orthorhombic CoFeLa in Imma, no. 74 / PBEsol (remark: doubtful: it relaxed to a cell whose proportions differ from the given one's by over 8%) / calculated electronic band gap 0.00 eV
monoclinic InSn$_4$AuSb$_4$ in P2, no. 3, at 3 GPa / r2SCAN / calculated electronic band gap 0.00 eV
orthorhombic Ge$_2$SeTe in Pmn2$_1$, no. 31, -1.2% biaxial strain in the (010) plane / GW (G0W0@HSE06) / calculated electronic band gap 0.52 eV
monoclinic Pb$_2$STe in C2/m, no. 12 / HSEsol / calculated electronic band gap 0.98 eV
alpha-N in Pa-3, no. 205, at 1 GPa / HSE06+D3 (remark: doubtful: the pseudopotential, basis or grid may have caused an error) / calculated electronic band gap 9.31 eV [experiment: N2 (Pa-3): optical gap 8.5 eV (film, 6 K, VUV absorption)]
tetragonal SnO$_2$ in I4/m, no. 87, on the lattice of PbO2 / HSE06 / calculated electronic band gap 2.22 eV [experiment: unstrained SnO2 (P42/mnm): band gap 3.54 eV]
Nb2RuIrO8 in Imm2, +1% biaxial strain in the (001) plane / TPSS / calculated electronic band gap 0.00 eV
orthorhombic BSe in Fmm2, no. 42 / vdW-DF3-opt1 / calculated electronic band gap 1.77 eV